First-principles data

- Pb4Mg4S7Se (#8): PET-OMat-S (machine-learned potential) lowest optical phonon at the zone centre (negative if imaginary) 31.19 cm⁻¹
- antimony (#194): PBE+D3(BJ) volume 28.6 Å³ per atom [lab value: volume 25.11 Å³/atom (diffraction)]
- Y2InN3 (#164), in the unit cell of Sc2InN3: DFT (r2SCAN) elastic constant C33 498.1 GPa, elastic constant C44 172.2 GPa, Poisson's ratio (Hill average) 0.295, longitudinal speed of sound in a polycrystal 8.362 km/s, transverse speed of sound in a polycrystal 4.505 km/s, elastic Debye temperature 657.8 K
- MnFe3 (#12), +4.5% strain along the [001] axis, no transverse cell relaxation: PET-OMat-S (machine-learned potential) (remark: doubtful) energy relative to the unstrained cell 11.71 meV/atom, uniaxial stress, positive in tension 7.940 GPa
- vanadium(III) oxybromide, two-dimensional (2D) nanosheet: revPBE work function 5.04 eV
- CuPt-ordered Ga2AsSb (#160), -2.25% (0001) biaxial strain: DFT (r2SCAN) volume 24.9 Å³ per atom
- Zr2Ag (#139): DFT (PBEsol) volume 20.6 Å³ per atom [lab value: volume 21.08 Å³/atom (diffraction)]
- CdInAlS4, sheet: TPSS hole mass (harmonic mean over directions) 0.748 m_e
- InGa2AlO6 (#146): DFT (PBEsol) lattice constant a 5.066 Å, lattice constant c 13.57 Å, density 6.232 g/cm³, mean distance to the nearest neighbour 1.932 Å, shortest distance from Ga to its first shell of neighbours 1.944 Å, longest distance from Ga to its first shell of neighbours 2.101 Å
- Ta3SnS6 (#193): WC (remark: doubtful: it includes the strain energy of another functional's geometry) formation energy -1.11 eV per atom
- Sr2ScTaO6 (#148): DFT (PBEsol) formation energy -3.32 eV per atom
- AlInGa2Zn2O8 (Pm), -1% uniaxial strain along [100]: PET-OMat-S (machine-learned potential) energy relative to the unstrained cell 0.602 meV/atom, uniaxial stress, positive in tension -1.696 GPa
- Mg2CdZnTe4 (#6): HSE06@PBE calculated band gap 2.15 eV
- chromium disilicide (#139): MACE-MPA-0 (machine-learned potential) bulk modulus 208 GPa [lab value: CrSi2 (P6222): bulk modulus 172 GPa (single crystal)]
- Ge2Bi2Te5 (#8): SevenNet-0 (machine-learned potential) formation energy -0.15 eV per atom [lab value: Ge2Bi2Te5 (P-3m1): formation enthalpy -210 kJ/mol (powder, 298 K, EMF of concentration cells)]
- InGaAs2 (#156): DFT (PBE) (remark: doubtful) elastic constant C44 24.89 GPa, Poisson's ratio (Hill average) 0.277, Vickers hardness (empirical estimate) 4.174 GPa, longitudinal speed of sound in a polycrystal 4.151 km/s, transverse speed of sound in a polycrystal 2.306 km/s, elastic Debye temperature 255.8 K
- AlInO3 (R3c): DFT (PBEsol) lattice constant a 5.150 Å, lattice constant c 13.34 Å, density 6.172 g/cm³, mean distance to the nearest neighbour 1.935 Å, shortest distance from In to its first shell of neighbours 2.105 Å, longest distance from In to its first shell of neighbours 2.285 Å
- LaSb2 (Cmcm), +0.5% biaxial strain in the (001) plane: DFT (PBEsol) longest distance from La to its first shell of neighbours 3.674 Å, strain normal to the (001) plane -0.474 %
- LiHfZr2 (#25), ε_[001] = +0.75%, uniaxial: MACE-MPA-0 (machine-learned potential) volume 21.6 Å³ per atom
- magnesium phosphide (#224): MACE-MPA-0 (machine-learned potential) volume 21.6 Å³ per atom [lab value: volume 20.75 Å³/atom (diffraction)]
- BaAg2SnS4 (I222), +6.75% shear strain between [100] and [010]: revPBE mean electron effective mass 0.35 electron masses
- indium monotelluride, two-dimensional (2D) nanosheet: optB88-vdW ionization potential 5.61 eV
- LaYRu6Sn4 (P6/mmm): vdW-DF2 formation energy 0.03 eV per atom
- LaScCr2O6 (R3), at 5 GPa: DFT (PBE) (remark: doubtful) hole mass (harmonic mean over directions) 5.748 m_e